Compound  Space group  Functional  Computed band gap [eV]  measured
Ga1 Sb1 Se2 Zn2  P3m1  HSE06  0.84  -
LiMnSb  P4/nmm  HSE06  1.25  -
Ag1 Ba1 P1 S4  I-4  HSE06  2.32  -
ZrSnSe2S2  P-3m1  HSE06  1.15  -
C7 Ge2 Nb6 Zr3  R-3m  r2SCAN  0.00  -
B1 C1 Na1  P6_3/mmc  r2SCAN  1.34  -
alpha-CdP2  -  G0W0 with spin-orbit coupling  2.15  CdP2 (P43212): band gap = 2.02 eV (single crystal, 293 K)
Fe1 Ga7 Pt1 Sc1  I4mm  r2SCAN  0.00  -